According to PBEsol, cubic SrTiO3 in No. 221 (under 5 GPa) has an average volume per atom of 11.5 Å^3/atom. Experiment gives SrTiO3 (Pm-3m) at ambient pressure a volume of 11.91 Å³/atom (diffraction).
At the rev-vdW-DF2 level, tetragonal PbCr2SnO6 in No. 99 shows a density ρ of 6.828 g/cm^3, a mean distance to the closest neighbouring atom of 1.936 angstrom, a lattice parameter along the a axis of 3.734 angstrom, a length of lattice vector c of 9.174 angstrom and a ⟨d⟩ from the Sn site to its 4 NNs of 2.342 angstrom.
According to PBE, hexagonal ZrVN2 in No. 187 has a basal-plane resistivity scaling figure of merit (ρ_0λ) of 12.54 10⁻¹⁶ Ω m², a c-axis resistivity scaling figure of merit (ρ_0λ) of 13.21 10⁻¹⁶ Ω m², a ν_H of 0.287, a longitudinal sound speed in the polycrystalline material of 8.024 km s⁻¹, a transverse elastic wave velocity in the polycrystal of 4.384 km s⁻¹ and a Debye characteristic temperature from elastic data of 667.6 K.
According to PBEsol, orthorhombic CoAgCu in No. 44 (under 3 GPa) has a maximum distance from Ag to its first-shell neighbors of 2.641 angstrom and a ΔV/V_0 of -1.841 %.
At the EAM (force field) level, tetragonal Fe4Pt in No. 139 (remark: without LO-TO splitting) shows a highest-frequency Γ mode without LO–TO splitting of 292 1/cm.
At the LDA level, hexagonal NaMgP in No. 186 ((0001) biaxial strain, ε = +2.25%) shows an average volume per atom of 24.3 Å^3/atom.
At the PBE level, Pt2In3Al in Cmmm (-3% biaxial strain in the (001) plane) shows a DOS near E_F (about ±0.4 eV) of 0.364 states/eV per atom.
According to LDA, a sheet of Hf2TiSnS8 has a CBM depth below vacuum of 6.01 eV.
At the PET-MAD-S 1.6 (machine-learned potential) level, rhombohedral Sc2O3 in No. 167 shows a C44 of 93.17 GPa.
According to PET-OMAD-S (machine-learned potential), rhombohedral Al2PAs in No. 160 has a bulk modulus B_0 of 76 GPa.
According to RPBE, RbLiPb2Cl6 in P4/mmm (at 3 GPa) has a harmonic mean of the directional hole effective masses of 0.234 m_e.
At the PBEsol level, tetragonal MnFeCo6 in No. 123 shows a lattice parameter along the a axis of 3.463 angstrom, a length of lattice vector c of 6.925 angstrom, a density ρ of 9.287 g/cm^3, a mean distance to the closest neighbouring atom of 2.431 angstrom, a shortest bond length from Co to its first coordination sphere of 2.425 angstrom and a maximum distance from Co to its first-shell neighbors of 2.472 angstrom.
According to r2SCAN, bromargyrite (AgBr) (under 6 GPa) has a lattice parameter along the a axis of 5.592 angstrom, a density ρ of 7.131 g/cm^3, a mean distance to the closest neighbouring atom of 2.796 angstrom, a shortest bond length from Br to its first coordination sphere of 2.796 angstrom, a maximum distance from Br to its first-shell neighbors of 2.796 angstrom and a ΔV/V_0 of -9.564 %. In experiments on AgBr (Fm-3m) at ambient pressure, the density is 6.32 g/cm³. In experiments on AgBr (fcc, Fm-3m) at ambient pressure, a = 5.774 Å.
According to PBEsol, trigonal In2AlN2Sb in No. 156 (remark: doubtful) has a DOS near E_F (about ±0.2 eV) of 0.191 states/eV per atom.
According to PBEsol, monoclinic GaAlO3 in No. 8 ((100) biaxial strain, ε = -2.4%) has a lattice parameter along the a axis of 12.33 angstrom, a unit-cell parameter b of 2.912 angstrom, a length of lattice vector c of 5.600 angstrom, a density ρ of 4.905 g/cm^3, a mean distance to the closest neighbouring atom of 1.816 angstrom and a shortest bond length from O to its first coordination sphere of 1.766 angstrom.
At the PBE level, monoclinic MgHgSe10 in No. 12 shows an E_f of -0.06 eV atom⁻¹.